ilmenite CdSnO3 (space group R-3), neutral Cd interstitial, 40-atom cell by PBEsol => theoretical widest gap in the density of states around EF 0.773 eV, theoretical HOMO-LUMO gap 0.000 eV; vs lab value: undoped CdSnO3 (ilmenite, R-3): band gap = 3.07 eV
Ag4Te11SI4 (space group P1), widely separated impurity pair by r2SCAN => theoretical widest gap in the density of states around EF 1.223 eV, theoretical HOMO-LUMO gap 1.223 eV
H2HgNCl (space group Pmma) by GW (G0W0@r2SCAN) => theoretical widest gap in the density of states around EF 4.495 eV, theoretical HOMO-LUMO gap 4.495 eV
ordered Cd0.25Hg0.25Zn0.5Te (space group Amm2), indium dopant on a mercury site (InHg), 1 of 4 replaced by r2SCAN+rVV10 => theoretical widest gap in the density of states around EF 0.707 eV, theoretical HOMO-LUMO gap 0.000 eV
Rb2ThCl2I4 (space group C2/m), neutral chlorine vacancy (VCl), periodic cell with 36 atoms by DSH => theoretical widest gap in the density of states around EF 3.638 eV, M_tot per cell 1 μB, highest spin magnetic moment among all atomic sites 0.305 μB
MgCu2SiS2Se2 (space group C2) by HSE06 => theoretical widest gap in the density of states around EF 2.515 eV, theoretical HOMO-LUMO gap 2.515 eV
spinel ZnGa2O4, selenium dopant on a gallium site (SeGa), 1 of 8 replaced by HSE06 => theoretical widest gap in the density of states around EF 2.038 eV, theoretical HOMO-LUMO gap 2.038 eV, M_tot per cell 1 μB, highest spin magnetic moment among all atomic sites 0.368 μB
ZnSi3O7 (space group Cc), boron dopant on a silicon site (BSi) (site 2 of 3), 1 of 12 replaced by HSE12s => theoretical widest gap in the density of states around EF 6.263 eV, theoretical HOMO-LUMO gap 0.088 eV, M_tot per cell 1 μB, highest spin magnetic moment among all atomic sites 0.493 μB
CaAlSiO4F (space group C2/c), indium dopant on a silicon site (InSi), 1 of 4 replaced by r2SCAN => theoretical widest gap in the density of states around EF 4.582 eV, theoretical HOMO-LUMO gap 0.438 eV
chalcopyrite ZnGeAs2, tellurium dopant on an arsenic site (TeAs), 1 of 16 replaced by HSE06 => theoretical widest gap in the density of states around EF 0.830 eV, theoretical HOMO-LUMO gap 0.000 eV; vs lab value: undoped ZnGeAs2 (chalcopyrite, I-42d): band gap = 1.15 eV (at Γ)
Ruddlesden–Popper Sr3Ti2O7 (space group I4/mmm) by HSE06 => theoretical widest gap in the density of states around EF 3.400 eV, theoretical HOMO-LUMO gap 3.400 eV; vs lab value: band gap = 3.44 eV (powder, 295 K, diffuse reflectance)
stannite Ag2ZnSnTe4 by HSE06 => theoretical widest gap in the density of states around EF 0.414 eV, theoretical HOMO-LUMO gap 0.414 eV
Ag2In2SiS6 (space group Cc), neutral sulfur vacancy (VS) (site 5 of 6), periodic cell with 44 atoms by HISS => theoretical widest gap in the density of states around EF 2.861 eV, theoretical HOMO-LUMO gap 2.861 eV; vs lab value: undoped Ag2In2SiS6 (monoclinic, Cc): band gap = 2.41 eV
K2SiAs2 (space group Ibam), Se substituting for As, 1 in 12 by TASK (remark: doubtful) => theoretical widest gap in the density of states around EF 0.984 eV
CaPdO3 (space group Cmcm), N substituting for O (5-fold site), 1 in 30 by HSE06 => theoretical widest gap in the density of states around EF 2.522 eV, theoretical HOMO-LUMO gap 2.522 eV, M_tot per cell 1 μB, highest spin magnetic moment among all atomic sites 0.770 μB
ordered Hg0.25Zn0.75Te (space group Pmm2), arsenic dopant on a tellurium site (AsTe) (next to 2 Hg and 2 Zn), 1 of 16 replaced by r2SCAN => theoretical widest gap in the density of states around EF 1.013 eV, theoretical HOMO-LUMO gap 0.000 eV
AgGaP2Se6 (space group P-31c), tin dopant on a gallium site (SnGa), 1 of 4 replaced by r2SCAN+D3(BJ) => theoretical widest gap in the density of states around EF 0.309 eV, theoretical HOMO-LUMO gap 0.000 eV; vs lab value: undoped AgGaP2Se6 (β, trigonal): band gap = 1.91 eV
Pb6S2Se3Te (space group P-3m1) by LDA => theoretical widest gap in the density of states around EF 0.320 eV, theoretical HOMO-LUMO gap 0.320 eV
chalcopyrite MgGeP2 by HSE06 => theoretical widest gap in the density of states around EF 2.148 eV, theoretical HOMO-LUMO gap 2.148 eV; vs lab value: MgGeP2 (sphalerite, F-43m): band gap = 2.0 eV
Y4S3O4 (space group Amm2) by r2SCAN => theoretical widest gap in the density of states around EF 2.399 eV, theoretical HOMO-LUMO gap 2.399 eV
In4Ga3AlN8 (space group Cmm2), Si substituting for In (site 3 of 3), 1 in 8 by vdW-DF3-opt1 => theoretical widest gap in the density of states around EF 0.671 eV, theoretical HOMO-LUMO gap 0.000 eV
ordered Sr2PCl0.5Br0.5 (space group P2/m), neutral phosphorus vacancy (VP) (site 1 of 2), periodic cell with 32 atoms by HSE06 => theoretical widest gap in the density of states around EF 0.895 eV, theoretical HOMO-LUMO gap 0.000 eV
Ba2MnS3 (space group Pnma), aluminum dopant on a manganese site (AlMn), Al doping level: 25% by HSE06 (remark: not the ground state; doubtful: the moment doesn't fit the electron count, so bands are partly filled on this k-mesh) => theoretical widest gap in the density of states around EF 1.891 eV, theoretical HOMO-LUMO gap 0.000 eV, M_tot per cell 15 μB, highest spin magnetic moment among all atomic sites 4.422 μB
Mg2CdZn3O6 (space group Pm) by HSE06 => theoretical widest gap in the density of states around EF 2.623 eV, theoretical HOMO-LUMO gap 2.623 eV